- Ba2Zn3 (space group #63): DFT-r2SCAN resistivity times mean free path along worst axis 36.9 ×10⁻¹⁶ Ω m²
- K2BaOsO5 (space group #71): DFT-r2SCAN mean spins with what they induce (Os) 1.56 μB
- LaAu4Ge2 (space group #136): DFT-r2SCAN colour CIELAB (L*) 82, colour CIELAB (a*) -2, colour CIELAB (b*) 5, colour CIELAB (C*) 5
- Y2Fe3Ru (space group #194): DFT-r2SCAN quadrupole coupling size (Ru) 67.1 MHz, highest NQR line (Ru) 20.1 MHz
- GaPSe2S2 (space group P222): r²SCAN+rVV10 electrons per atom (filled shells, S 3p) 4.5, band centre from the valence band top (filled shells, S 3p) -3.11 eV
- Zr6PtSn (space group Pm-3): DFT-r2SCAN absorption of a small sphere in water (400 to 700 nm) 17 μm²/μm³, absorption of a small sphere in water (700 to 1350 nm) 2.9 μm²/μm³
- Ca3SnS4 (space group #123): DFT-r2SCAN formation energy -1.9 eV per atom
- ordered TiFeRuGa0.5Al0.5 (space group #115): DFT-r2SCAN field gradient Vzz (Fe) -5.54 ×10²¹ V/m², field gradient's asymmetry (Fe) 0.90, field gradient Vzz (Ru) 0.82 ×10²¹ V/m², field gradient's asymmetry (Ru) 0.15, quadrupole coupling size (Ru) 9.07 MHz, highest NQR line (Ru) 2.71 MHz
- Sr2BiAlS5 (space group #36): DFT-r2SCAN electron density of states mass 2.5 m_e, effective density of conduction states at 300 K 9.9e+19 per cm³, distance to the next conduction band 0.00 eV, hole mass 1.2 m_e, hole density of states mass 2.2 m_e, effective density of valence states at 300 K 8.2e+19 per cm³
- Al2O3 (space group Cmc21): DFT-r2SCAN energy above hull 98 meV/atom, cohesive energy 6.35 eV/atom, density 2.58 g/cm³ [lab value: Al2O3 (phase not stated): cohesive energy 6.33 eV per atom, density 3.96 g/cm³ (298 K, fiber)]
- ordered V2W0.5Mo2.5 (space group #123): DFT-r2SCAN electrons per atom (filled shells, V 3d) 3.9, band centre from the Fermi level (filled shells, V 3d) -1.65 eV, electrons per atom (filled shells, W 5d) 4.9, band centre from the Fermi level (filled shells, W 5d) -2.86 eV, electrons per atom (filled shells, Mo 4d) 5.3, band centre from the Fermi level (filled shells, Mo 4d) -2.29 eV
- C3H4KN7O (space group #4): r²SCAN+rVV10 mean Bader basin volume (K) 19.5 Å³, mean Bader basin volume (C) 7.1 Å³, mean Bader basin volume (O) 19.7 Å³, mean Bader basin volume (N) 13.9 Å³, mean Bader basin volume (H) 2.8 Å³
- Y3In3PaSe8 (space group #166): r²SCAN+rVV10 nearest neighbours (Y–Se) 2.86 Å, nearest neighbours (Pa–Se) 2.87 Å, nearest neighbours (In–Se) 3.25 Å
- Y3Ir2Ge2 (space group #57): DFT-r2SCAN states at Fermi level with spin-orbit coupling 0.52 per eV per atom
- Ni2P3O10 (space group P21/m): r²SCAN+U distance to the next valence band of its spin 0.00 eV
- SrCa2AuN (space group P4/mmm): DFT-r2SCAN permittivity at 633 nm (ε1) 0.74, permittivity at 633 nm (ε2) 3.1
- Ag3Au4In2 (space group #12): DFT-r2SCAN elastic constant (C44) 22.2 GPa, elastic constant (C55) 18.5 GPa, elastic constant (C66) 32.3 GPa, elastic constant (C15) 12.6 GPa, elastic constant (C25) -7.0 GPa, elastic constant (C35) -12.0 GPa
- ordered Zn2Zr0.5Ti0.5O4 (space group #12): r²SCAN shifted to the HSE06 gap refractive index at 589 nm (along b) 2.05, refractive index at 589 nm (at 3° from c) 2.12, refractive index at 589 nm (nearly perpendicular to the bc plane) 2.16
- Cu6CoGeS8 (space group #216): DFT-r2SCAN bulk modulus 86 GPa
- V6RhAl (space group #200): DFT-r2SCAN volume 13 Å³ per atom
- tetragonal HfO2: GW (G0W0 from r²SCAN) computed least direct gap 6.88 eV, quasiparticle weight at valence top 0.78, quasiparticle weight at conduction bottom 0.83, computed band gap with spin-orbit coupling 6.80 eV, computed least direct gap with spin-orbit coupling 6.88 eV [lab value: HfO2 (monoclinic, P21/c): smallest direct gap 5.61 eV (powder, 300 K, diffuse reflectance); HfO2 (phase not stated): band gap 5.68 eV]
- ordered CaIn0.8Al0.2 (space group #123): DFT-r2SCAN colour CIELAB (L*) 80, colour CIELAB (a*) 10, colour CIELAB (b*) -1, colour CIELAB (C*) 10
- V2CoIr (space group P4/mmm): DFT-r2SCAN sizes of spin moments (with spin-orbit coupling, Co) 1.07 μB
- LaRhSi (space group #129): DFT-r2SCAN resistivity times mean free path along worst axis 138 ×10⁻¹⁶ Ω m²
- HfNTe (space group #59): r²SCAN+rVV10 states at the Fermi level 0.28 per eV per atom
- Cs2Ni3Te4 (space group #69): r²SCAN with spin–orbit coupling valence spin splitting 0.00 meV, valence spin splitting coefficient α 0.00 eV Å, conduction spin splitting 0.00 meV, conduction spin splitting coefficient α 0.00 eV Å
- C14H11ClN2OS (space group #2): r²SCAN+rVV10 electrons per atom (filled shells, N 2p) 3.5, band centre from the valence band top (filled shells, N 2p) -6.41 eV, electrons per atom (filled shells, S 3p) 4.3, band centre from the valence band top (filled shells, S 3p) -1.50 eV, electrons per atom (filled shells, Cl 3p) 5.1, band centre from the valence band top (filled shells, Cl 3p) -3.58 eV
- BaBi3 (space group #221): r²SCAN+rVV10 states at Fermi level with spin-orbit coupling 0.55 per eV per atom
- FeCmO3 (space group #62): r²SCAN+U largest spin moment within a sphere 6.37 μB, mean spin splitting in the top 1 eV of filled states 0.013 eV, mean spin splitting in the bottom 1 eV of empty states 0.006 eV, best other order less best altermagnet 3.0 meV per magnetic atom
- Hf3CSb (space group #63): DFT-r2SCAN absorption of a small sphere in water (400 to 700 nm) 16 μm²/μm³, absorption of a small sphere in water (700 to 1350 nm) 5.6 μm²/μm³
- KPb2(CO3)2F (space group #194): r²SCAN+rVV10 mean electron effective mass 0.58 electron masses
- Nb10Ge6P (space group #162): DFT-r2SCAN permittivity at 633 nm (ε1) -2.3, permittivity at 633 nm (ε2) 22